First-principles data

According to r²SCAN, Th3Pd12Hg (Im-3m) has a density of 12.66 g/cm³, an energy above competing phases of -21 meV/atom, a cohesive energy of 5.03 eV/atom and a states at Fermi level of 0.15 per eV per atom. At the G0W0@r²SCAN, before the exciton level, Au(SO$_2$)(AsF$_6$) (P2$_1$/c) shows a calculated band gap by G0W0, before the exciton of 4.69 eV. At the r²SCAN level, Zr$_9$O$_2$N$_4$ (P$\bar{3}$c1) shows a density of 6.97 g/cm³, an energy above competing phases of 29 meV/atom, a cohesive energy of 6.89 eV/atom and a states at Fermi level of 0.37 per eV per atom. At the r²SCAN level, a nitrogen interstitial defect in thortveitite-type scandium pyrogermanate (remark: with the framework broken) shows a binding energy of one added N atom of -3.76 eV. According to r²SCAN, the V$_3$C(041) surface (Cmcm) has a surface energy of 2.92 J/m². At the HSE06 level, tetragonal perovskite strontium tantalum oxynitride shows a calculated least direct gap of 2.05 eV. As measured, it has a band gap of 2.1 eV (tetragonal perovskite, powder, diffuse reflectance). At the HSE06 level, Ga$_4$SnSb$_2$Te (I$\bar{4}$2m) shows a calculated least direct gap of 0.68 eV. At the r²SCAN level, SrAuO$_2$ (C2/m) shows a density of 8.31 g/cm³, an energy above competing phases of 49 meV/atom and a cohesive energy of 4.41 eV/atom. At the HSE06 level, SeF$_4$ (selenium tetrafluoride) (P2$_1$2$_1$2$_1$) shows a calculated least direct gap of 6.21 eV and a calculated band gap with spin-orbit coupling of 6.07 eV. According to r²SCAN+rVV10, Ba2Zr3S8 (C2/m) has a formation energy of -2.03 eV per atom. At the r²SCAN level, the (100) surface of Ti3MoRe2 (Cmmm) shows a surface energy of 2.61 J/m². At the G0W0@r²SCAN (with r²SCAN's spin-orbit coupling added) level, Ba$_3$Sb$_2$O$_6$ (P$\bar{1}$) shows a calculated least direct gap by G0W0 with spin-orbit coupling of 4.73 eV and a calculated excess of the least direct gap over the band gap by G0W0 with spin-orbit coupling of 0.04 eV. At the r²SCANh level, cubic strontium germanate shows a calculated least direct gap of 2.72 eV, a calculated band gap with spin-orbit coupling of 1.98 eV, a density of 6.35 g/cm³ and an energy above competing phases of 81 meV/atom. Measurements on it find a smallest direct gap of 3.5 eV (cubic perovskite) and a band gap of 2.7 eV (cubic perovskite). Measurements on SrGeO3 (triclinic, P-1) find a density of 4.47 g/cm³ (direct density measurement). According to r²SCAN, Ba$_7$Zn$_8$Hf(CO$_3$)$_8$F$_{16}$ (P1) has a volume of 13.0 Å³ per atom. According to r²SCAN+rVV10, AgSeO3 (C2/m) has an exfoliation energy of 20.6 meV/Å². At the RPBE level, the (211) surface of W$_2$B (ditungsten boride) (I4/mcm) (slab: large) shows an adsorption energy of CO by RPBE of -1.766 eV. According to r²SCAN, Ti2WO6 (P-31m) has a formation energy of -2.82 eV per atom. At the HSE06+D3 level, alpha-lithium gallate shows a calculated least direct gap of 6.46 eV, a calculated band gap with spin-orbit coupling of 6.24 eV, a density of 5.33 g/cm³ and an energy above competing phases of 11 meV/atom. When LiGaO2 (Pna21) is measured, the band gap is 5.2 eV and the band gap is 5.6 eV (powder, optical band gap). When LiGaO2 (orthorhombic, class 2mm, Pna21) is measured, the density is 4.19 g/cm³. At the r²SCAN level, Sr$_3$MgIrO$_6$ (R$\bar{3}$c) shows a shear modulus of 62 GPa and a Young's modulus of 158 GPa. According to HSE06 with spin-orbit coupling where it matters, at 300 K, Cu$_2$MgSnTe$_4$ (I$\bar{4}$2m) (carriers: electrons) has a density-of-states mass of the electrons in HSE06 of 0.19 mₑ. At the r²SCAN level, Y$_5$Tl$_2$Te$_2$ (Cmce) shows a formation energy of -0.97 eV per atom. According to r²SCAN, low kalsilite (KAlSiO$_4$) has a volume of 14.4 Å³ per atom. In the lab, it shows a volume of 14.32 Å³/atom (diffraction). At the RPBE level, the (100) surface of Pd16B3 (C2/c) shows a work function of 4.59 eV. According to r²SCAN+U+rVV10, the (010) surface of NiWO4 (P2/c) has an ionization potential of 6.93 eV.